HISS run on Mo1 Ni4 Ru3 in Cm, neutral B in an interstitial position (B_i), 24-atom cell (remark: doubtful: the average over energy may be far from the value at the Fermi level itself, and can even change the other way) finished: density of states within about 0.4 eV of the Fermi energy = 0.674 states/eV per atom
WC run on Hf3 N2 Zr1 in P-3m1, substitutional F impurity at the N site (FN) (next to 6 Hf), 1 in 12 finished: density of states within about 0.4 eV of the Fermi energy = 0.645 states/eV per atom
HISS run on Al1 Pd1 Pt2 in Fmmm finished: density of states within about 0.4 eV of the Fermi energy = 0.368 states/eV per atom
TM run on Fe3GeTe2 in P63/mmc finished: density of states within about 0.4 eV of the Fermi energy = 0.620 states/eV per atom, spin polarization around the Fermi energy = -5.75 %, highest spin moment of any atom = 2.539 μ_B [observed: ordered moment 1.625 μB (for Fe, saturation moment per Fe at 0 K)]
HSE run on MnSe in R-3m (remark: not the ground state; doubtful: the result may owe much to the strain of another method's geometry) finished: density of states within about 0.4 eV of the Fermi energy = 0.093 states/eV per atom, spin polarization around the Fermi energy = 40.04 %
GGA-PBEsol run on N4 Nb1 Ti1 Zr2 in P4mm, substitutional C impurity at the N site (CN) (next to 4 Nb, 1 Ti and 1 Zr), 1 in 16 finished: density of states within about 0.4 eV of the Fermi energy = 0.377 states/eV per atom
rVV10 run on D019 Ti3Sn in P63/mmc, substitutional Ge impurity at the Sn site (GeSn), 1 in 6 finished: density of states within about 0.4 eV of the Fermi energy = 1.218 states/eV per atom
GGA-PBEsol run on Cu6 Nb1 O8 in Fm-3m finished: density of states within about 0.4 eV of the Fermi energy = 0.541 states/eV per atom
GGA-PBEsol run on D022 NbAl3 in I4/mmm, substitutional Ag impurity at the Al site (AgAl) (site 1 of 2), 1 in 27 finished: density of states within about 0.4 eV of the Fermi energy = 0.275 states/eV per atom
GGA-PBEsol run on Ti5RuFe4 in P4/mmm, Hf substituting for Ti (site 1 of 3), 1 in 20 finished: density of states within about 0.4 eV of the Fermi energy = 0.488 states/eV per atom
HSE03 run on Cu1 F3 Rb1 in I4/mcm finished: density of states within about 0.4 eV of the Fermi energy = 0.176 states/eV per atom, polycrystalline shear modulus in the Voigt-Reuss-Hill approximation = 22.79 GPa, Hill-averaged Young's modulus = 56.24 GPa, elastic stiffness coefficient c11 = 51.68 GPa, elastic stiffness coefficient c12 = 10.84 GPa, elastic stiffness coefficient c13 = 24.37 GPa
r²SCAN run on Co4Pd3Pt3Ni2 in P1 finished: density of states within about 0.4 eV of the Fermi energy = 0.834 states/eV per atom, spin polarization around the Fermi energy = -61.89 %, highest spin moment of any atom = 2.179 μ_B, Co2Pd3Ni–Co2Pt3Ni mixing energy (Cm endmembers as reference) = -15.11 meV/atom